Computed values

| crystal | symmetry | system | experiment | functional | volume [Å³/atom] |
|---|---|---|---|---|---|
| Ca<sub>2</sub>MnO<sub>3</sub> | Immm, no. 71 | +1.2% [010] uniaxial strain | - | PBEsol | 12.5 |
| LiAlSiGeO<sub>6</sub> | P2, no. 3 | ε<sub>biax</sub> = +0.5% in the (010) plane | - | PBEsol | 14.0 |
| WAlO4 | Cmmm | - | WAlO4 (C2/m): volume = 9.78 Å³/atom (diffraction) | HSE06 | 9.8 |
| CoFCl | P21/m | spins parallel | - | LDA | 14.1 |
| RuCuAl<sub>4</sub> | C2/m, no. 12 | - | - | r2SCAN | 13.8 |
| CdZn<sub>5</sub> | P-62m, no. 189 | - | - | PET-OMat-S (machine-learned potential) | 16.4 |
| Ca2NiAu3Ga4 | P-4m2 | - | - | PBEsol | 18.9 |
| PbMg<sub>2</sub>O<sub>3</sub> | Immm, no. 71 | - | - | HSE06 | 12.4 |